First-principles data

formula, space group, system, theory, remark, calculated band gap [eV], measured
UOs2, P63/mmc, -, optPBE-vdW, -, 0.00, -
trigonal Al2In2NP3, #156, "(11-20) face, 3.8 Å film", HSE06, -, 3.01, -
tetragonal RhIr5Ti2, #139, -, PBEsol, -, 0.00, -
cubic Al2RhRu, #225, "(110) face, 4.2 Å film", MVS, -, 0.00, -
orthorhombic Sn2NiMg, #65, "(100) face, 9.2 Å film", HSE06, -, 0.00, -
triclinic Ga7N3Sb2As2, #1, -, PBEsol, -, 0.00, -
pilsenite (Bi4Te3), R-3m, "(11-20) surface, 6.7 Å film", r²SCAN, -, 0.00, -
tetragonal NiRhSrSb2, #129, -, HSE06, -, 0.00, -
ZnPS3, R-3, "sheet, 1 layer", rVV10, -, 1.95, bulk ZnPS3 (C2/m): band gap 3.5 eV
tetragonal Ru5Zr4Sc, #123, "(110) face, 9.1 Å film", r²SCAN, -, 0.00, -
monoclinic IrCs3F6, #12, "(010) face, 12.8 Å film", PBEsol, -, 2.10, -
MnNiSn, F-43m, "(110) surface, 8.2 Å film", r²SCAN+rVV10, -, 0.00, -
monoclinic Pd3NiTiSc3, #15, -, PBEsol, -, 0.00, -
monoclinic AsSe2, #5, "atomically thin sheet, 1 layer", HSE06+D3, -, 2.63, -
tetragonal ordered Hf0.5Zr0.5TiAs, #107, "(100) face, 7.5 Å film", PBEsol, -, 0.00, -
orthorhombic InY2N, #63, "(001) face, 9.6 Å film", HSEsol, -, 0.00, -
La4Al3FeC4N4, I-42m, -, PBEsol+DMFT, -, 0.00, -
hexagonal neptunium triiodide, #176, "(0001) face, 9.1 Å film", PBEsol, not the ground state; doubtful, 0.00, -
orthorhombic CdGePAs, #24, -, AM05, -, 0.30, -
monoclinic GaMgAs, #5, "(001) face, 15.0 Å film", r²SCAN+D3(BJ)-ATM+SOC, -, 0.00, -
trigonal Bi2AcLi3, #164, "(11-20) face, 7.1 Å film", HSE06, -, 0.83, -
HfZrCSi, P4/mmm, "(110) surface, 7.5 Å film", HSE06, -, 0.00, -
CdZn3SeTe3, Cm, -, r²SCAN, -, 1.37, -
K3InBr4, I4/mmm, "(100) surface, 13.1 Å film", LDA, -, 2.94, -
orthorhombic Zn2Ca2PbSrS6, #38, -, B3PW91, -, 3.53, -
monoclinic AgRbO2, #15, "(100) face, 13.1 Å film", r²SCAN+D3(BJ), -, 0.96, -
Ir3Mg2Sb, -, "(10-10) surface slab, about 8 Å thick (on the ordered crystal's own axes), with In for the outermost Mg", BEEF-vdW, -, 0.00, -
ZrMg, -, "(001) surface slab, about 10 Å thick ({100} on the underlying cubic axes), with Zn for the outermost Mg", HSE06, -, 0.00, -
monoclinic ordered Hf0.5Zr0.5NbSe3Te, #6, -, r²SCAN+rVV10, -, 0.00, -
tetragonal SnSc2Zr, #123, -, HSE06, -, 0.00, -
orthorhombic In3AsSb2, #36, -, OFR2, -, 0.00, -
AlGa2MgCa, -, "(100) surface slab, about 11 Å thick, with Ge for the outermost Al", HSE06, -, 0.00, -